According to DFT (LDA), a neutral In interstitial in AlIn5As5Sb (space group P3m1) (36-atom supercell) has a calculated gap between filled and empty levels of 0.000 eV. At the DFT-r2SCAN level, a neutral Mg vacancy defect (site 3 of 5) in MnMg15 (space group P-6m2) (supercell size: 48 atoms, chemical potential limit: Mg-rich) (remark: doubtful: it includes the strain energy of another functional's geometry) shows a defect formation energy of 0.95 eV. According to MACE-MPA-0 (machine-learned potential), the (10-10) surface of Sc2CoAl3 (space group P63/mmc) (13.6 Å film) has a surface energy of 1.49 J/m2. At the DFT-r2SCAN level, a (110)-oriented surface of Ni2PtCo3Fe4 (space group P4mm) (4.0 Å thick film) shows a calculated band gap of 0.00 eV. According to r2SCAN+D3(BJ), BaSrMg2In6 (space group C222) has a density of states within about 0.4 eV of the Fermi level of 0.269 states/eV per atom and an energy of mixing from SrMgIn3 and BaMgIn3 in the I-4m2 structure of 2.683 meV/atom. According to r2SCAN+rVV10, a (11-20)-oriented surface of Al2NiPd3Zr2 (space group P3m1) (8.4 Å thick film) has a density of states within about 0.2 eV of the Fermi level of 0.617 states/eV per atom. According to DFT-HSE06, Ge3SnSiC3 (space group Cm) (remark: doubtful: it includes the strain energy of another functional's geometry) has an energy of mixing from Ge3Si2C3 and Ge3Sn2C3 in the Fmm2 structure of -7.451 meV/atom. According to HSE06+D3, CuI (space group P-3m1) has a mean electron mass of 0.24 m_e. Experiment gives CuI (cubic (Td)) an electron mass of 0.3 m_e (single crystal). At the DFT-HSE06 level, the (110) surface of RhPt4Al5 (space group P4/m) (14.3 Å film) (remark: doubtful: it includes the strain energy of another functional's geometry) shows a surface energy of 1.76 J/m2. According to r2SCAN+SOC, a neutral Mo vacancy (site 2 of 2) in TiMoSiC3 (space group P3m1) (48-atom cell) has a density of states within about 0.4 eV of the Fermi level of 0.260 states/eV per atom. According to DFT-r2SCAN, Cd substituting for Ga (5-fold site) in Ba2Zn4Ga3Ge (space group C222) (1 in 9) (remark: doubtful) has a substitution energy of 0.36 eV. At the DFT-HSE06 level, a (110)-oriented surface of post-perovskite SnCaO3 (9.0 Å thick film) shows an ionization energy of 6.71 eV. As measured, SnCaO3 (Pnma) has an ionisation energy of 8.207 eV (film, 17 nm, in situ UPS). At the OFR2 level, neutral Si on the Ta site in Ta2TiZrSi8 (space group Amm2) (36-atom supercell) shows a density of states within about 0.4 eV of the Fermi level of 0.373 states/eV per atom. At the rVV10 level, a two-dimensional crystal of Pt2VS4Te2 (space group C2/m) (2-layer slab) (remark: doubtful: the cells may differ in a second way, such as a distortion that only some of them made, so their differences needn't come from the stated change) shows a work function of 5.05 eV. At the DFT-r2SCAN level, neutral Cs on the K site in Cd2KCsP2 (space group P-3m1) (pure-element reservoirs, 24-atom supercell) shows a defect formation energy of 0.34 eV. According to DFT-HSE06, Cr2TiS6 (space group C2/m) has a calculated band gap of 0.00 eV. At the DFT-r2SCAN level, Al2AuAgSc2 (space group P3) shows a volume of 18.5 Å³/atom. According to r2SCAN+rVV10, W4SiSe7 (space group C2/m) (intermediate pair configuration) has an interaction energy of the pair (negative for attraction) of -0.432 eV. According to DFT-r2SCAN, a (010)-oriented surface of NiCo (space group Pnma) (7.9 Å thick film) has a calculated band gap of 0.00 eV. According to DFT-PBEsol, a (100)-oriented surface of perovskite HfSrS3 (space group Pnma) (3.5 Å thick film) has a surface energy of 1.01 J/m2. According to DFT-PBEsol, the (110) surface of RuCuZn2 (space group Fm-3m) (4.2 Å film) has a work function of 4.51 eV. According to r2SCAN+D3(BJ), Mo3S3Se2Te (space group P1) has a lattice constant a of 3.275 Å, a lattice constant b of 6.782 Å and a lattice constant c of 8.626 Å. At the DFT (LDA) level, Mn4CoFe (space group P2_1/m) (remark: doubtful) shows a net moment of 0.09 μB/atom. At the DFT-r2SCAN level, Zn substituting for Cu (site 4 of 4) in Co2PtCu4Al3 (space group P3m1) (1 in 12) shows a substitution energy of -0.33 eV.